| Compound | Symmetry | System | experiment | Functional | Remark | Result |
|---|---|---|---|---|---|---|
| Bi$_{2}$PbS$_{4}$ | R$\bar{3}$m | - | - | vdW-DF-C09 | - | conduction-band effective mass 0.18 m_e |
| TaRuPb$_{2}$O$_{6}$ | P4/mmm | at 5 GPa | - | hybrid DFT (HSE06) | - | calculated energy gap 0.0 eV |
| HgK$_{2}$SiTe$_{4}$ | I$\bar{4}$2m | -0.75% uniaxial strain along [001] | - | MVS | - | conduction-band effective mass 0.37 m_e |
| Mo$_{2}$TiZrS$_{8}$ | P$\bar{6}$m2 | - | - | DFT (LDA) | - | density of states N(E) averaged over approximately E$_{F}$ ± 0.4 eV 0.302 states/eV per atom |
| V3B4 | Immm | -3% uniaxial strain along [001] | - | PBEsol+DMFT | - | largest long-lived d-shell local moment in the paramagnetic state 0.094 μB; largest instantaneous d-electron local moment 1.757 μB; quasiparticle mass enhancement 1/Z 1.172 |
| hexagonal diamond Si | - | -2.4% biaxial strain in the (11-20) plane | unstrained Si (Fd-3m): volume 20.02 Å³/atom (298 K, diffraction) | Stillinger-Weber (force field) | - | mean atomic volume 19 A^3/atom |
| C$_{2}$H$_{8}$N$_{4}$O$_{3}$ | P2$_{1}$/c | - | - | vdW-DF-C09 | - | conduction-band effective mass 3.28 m_e |
| AgTi | Pm$\bar{3}$m | - | - | hybrid DFT (HSE06) | - | bulk modulus B$_{0}$ 104 GPa |
| Ta$_{6}$Te$_{3}$S | Amm2 | at 2 GPa | - | r2SCAN+D3(BJ) | - | unit-cell parameter a 4.806 Å; b-axis length 4.815 Å; length of lattice vector c 17.92 Å; density 12.02 g/cm³; average nearest-neighbor distance 2.738 Å; min. Ta–1NN distance 2.561 Å |
| LiLuCl4 | I41/a | +2.4% biaxial strain in the (100) plane | - | MACE-MPA-0 (machine-learned potential) | - | mean atomic volume 23 A^3/atom |
| SnTiMoS6 | P3m1 | on the lattice of SnZrMoS6 | - | DFT-PBEsol | - | density of states N(E) averaged over approximately E$_{F}$ ± 0.2 eV 0.259 states/eV per atom |
| Cu$_{3}$IrMg$_{4}$ | P4/mmm | - | - | DFT (LDA) | - | mean atomic volume 14 A^3/atom |
| Ni$_{3}$Pd$_{2}$Co$_{2}$ | Cm | - | - | MACE-MPA-0 (machine-learned potential) | - | shear modulus (VRH average) 87.13 GPa; Young's modulus (Voigt–Reuss–Hill average) 226.9 GPa; Hill-averaged Poisson ratio 0.302; longitudinal wave speed c$_{L}$ in a polycrystal 5.626 km s⁻¹; S-wave velocity of the polycrystalline material 2.995 km s⁻¹; Debye temperature from elastic wave velocities 430.7 K |
| Ni$_{3}$CoFe$_{4}$ | P4mm | +2% biaxial strain in the (100) plane | - | DFT-PBEsol | - | density of states N(E) averaged over approximately E$_{F}$ ± 0.2 eV 1.015 states/eV per atom; spin polarisation near the Fermi level -48.55 %; largest single-site spin moment (m$_{max}$) 2.524 μB; energy relative to the unstrained structure 10.44 meV/atom; direction-averaged in-plane stress σ$_{ip}$ (positive for tension) 7.944 GPa |
| Au$_{2}$PdMg$_{4}$ | R$\bar{3}$m | - | - | PET-OMat-S (machine-learned potential) | without LO-TO splitting | highest Γ-point phonon frequency 264 1/cm |
| Zr$_{2}$Ti$_{2}$S$_{7}$Se | P3m1 | - | - | PET-OMat-S+D3(BJ) (machine-learned potential) | - | mean atomic volume 20 A^3/atom |